DFT results

compound	space group	case	theory	formation energy from the elements [eV/atom]	experimental value
KZnGa2P3	Ama2	-	r2SCAN meta-GGA	-0.48	-
NaCu₂VO₄	Pmn2₁	-	r2SCAN+U	-1.66	-
Na₂PdH₆	Fm3̄m	-	HSEsol	-0.27	-
BaMgTe₂	I4̄2d	-	r2SCAN+rVV10	-1.46	-
Y₂Cu₂O₅	Pmmn	-	r2SCAN+U	-2.51	Y2Cu2O5 (Pna21): formation enthalpy = -2210 kJ/mol (powder, 298.15 K)
AgPa₃N₄S₂	P3̄m1	-	HSE06 hybrid DFT	-1.75	-
PdRe₂O₈	C2	-	vdW-DF3-opt2	-1.41	-
CuAg₂In₇	I4/mmm	ISPIN = 1	r2SCAN meta-GGA	-0.01	-